DFT results

## eta′-Cu₆Sn₅
MS2 results
formation energy: -0.04 eV per atom
observed: formation enthalpy = -77.4 kJ/mol (η', 298 K)

## YCu₂ (Imma)
vdW-DF2 results
formation energy: -0.39 eV per atom

## hexagonal ReB2 (P63/mmc)
r2SCAN+D3 results
lattice constant a: 2.893 Å
lattice constant c: 7.444 Å
observed: a = 2.901, c = 7.482 Å (hexagonal ReB2 type, powder X-ray diffraction)

## potassium triniobate (KNb₃O₈) (Cmcm)
rev-vdW-DF2 results
calculated least direct gap: 2.72 eV

## Nd4InSbS9 (P43212)
PBEsol results
formation energy: -1.56 eV per atom

## Ba₂Cu₃O₄Cl₂ (I4/mmm)
SCAN results
volume: 19.3 Å³ per atom
observed: volume = 19.10 Å³/atom (diffraction)

## ZrO2 (P42/nmc)
r2SCAN+D3 results
lattice constant a: 3.593 Å
lattice constant c: 5.202 Å
observed: a = 3.596, c = 5.177 Å (diffraction)

## CeCoIn5 (P4/mmm)
r2SCAN0 results
lattice constant a: 4.726 Å
lattice constant c: 7.487 Å
observed: a = 4.62, c = 7.56 Å (powder X-ray diffraction)

## perovskite rubidium trifluoromanganate
r2SCAN results
calculated band gap: 3.72 eV

## indium sesquitelluride (In₂Te₃) (Imm2)
r2SCAN+rVV10 results
volume: 36.0 Å³ per atom
observed: In2Te3 (F-43m): volume = 35.18 Å³/atom (diffraction)

## zincblende aluminum monophosphide (F-43m)
PBE+D3 results
remark: of the electrons alone, at long wavelengths
refractive index: 2.84
birefringence: 0.000
observed: refractive index = 3 (zincblende, 300 K)

## HgCr2Se4 (Fd-3m)
revPBE+D3 results
remark: D3 may have made this false
magnetic moment: 0.86 μB per atom
observed: saturation moment per atom = 0.771 μB (spinel, 4 K)

## tetragonal BiOBr (P4/nmm)
vdW-DF-cx results
remark: without LO-TO splitting
highest zone-center phonon: 454 cm⁻¹

## lacunar spinel GaNb₄S₈
r2SCAN results
formation energy: -1.20 eV per atom

## titanium tin carbide MAX phase
HSE06 results
lattice constant a: 3.141 Å
lattice constant c: 13.769 Å
observed: a = 3.164, c = 13.69 Å (211 MAX phase, hexagonal, powder, 300 K, synchrotron XRD)

## fluorapatite (pentacalcium fluoride triphosphate)
r2SCAN0 results
elastic constant C33: 201 GPa
elastic constant C44: 38.0 GPa
elastic constant C66: 54.1 GPa
observed: C33 = 185 GPa (fluoroapatite, single crystal), C44 = 44.3 GPa (fluorapatite, 298 K), C66 = 49.5 GPa (fluorapatite, sonic velocity)

## cerium(III) vanadate (CeVO₄) (I4₁/amd)
r2SCAN+U results
formation energy: -3.19 eV per atom

## Sr₂ZnSn₂OS₆ (P-42₁m)
PBE+D3 results
formation energy: -1.27 eV per atom

## YAuGe (P6₃mc)
HSE06 results
volume: 20.8 Å³ per atom
observed: volume = 20.52 Å³/atom (diffraction)

## diamond-cubic germanium (Fd-3m)
r2SCAN+D3 results
volume: 22.5 Å³ per atom
observed: volume = 22.64 Å³/atom (298 K, diffraction)

## Ti2Ga (P63/mmc)
r2SCAN+D3 results
formation energy: -0.47 eV per atom
observed: formation enthalpy = -117 kJ/mol (powder, 298 K, direct synthesis calorimetry)

## pyrite-type manganese diselenide
r2SCANh results
calculated least direct gap: 1.86 eV

## antifluorite diberyllium carbide
LAK results
formation energy: -0.19 eV per atom
observed: formation enthalpy = -117.2 kJ/mol (298 K)

## Nd2Te3 (Pnma)
r2SCAN0 results
remark: 4f levels left out
calculated band gap: 1.21 eV
observed: Nd2Te3 (Th3P4 type, I-43d): band gap = 0.6 eV

## Rb₄Ge(P₂S₆)₂ (C2/c), lattice parameters and atomic positions from r2SCAN+rVV10
r2SCANh results
calculated least direct gap: 3.12 eV

## B3 beryllium telluride, lattice parameters and atomic positions from r2SCAN+rVV10
r2SCAN results
electronic permittivity: 6.90
observed: electronic permittivity = 7 (zinc blende, 298 K, infrared reflection)

## beta-sodium tetrahydridoborate (P4₂/nmc)
RPBE results
formation energy: -0.29 eV per atom
observed: NaBH4 (cubic, Fm-3m): formation enthalpy = -183.3 kJ/mol (298 K)

## danburite (CaSi₂B₂O₈)
HSE06 results
volume: 10.6 Å³ per atom
observed: volume = 10.45 Å³/atom (298 K, diffraction)

## tetragonal PbTiO3 (P4mm)
rev-vdW-DF2 results
formation energy: -2.48 eV per atom
observed: formation enthalpy = -286.5 kcal/mol (distorted CaTiO3 type, 298 K)

## K₄Ge(P₂S₆)₂ (C2/c)
PBEsol results
volume: 25.6 Å³ per atom
observed: volume = 25.91 Å³/atom (293 K, diffraction)

## hcp Zn (P63/mmc)
r2SCANh results
lattice constant a: 2.603 Å
lattice constant c: 4.983 Å
observed: a = 2.665, c = 4.947 Å (hcp, 298 K)

## pyrochlore LHO
r2SCAN+D4 results
formation energy: -3.90 eV per atom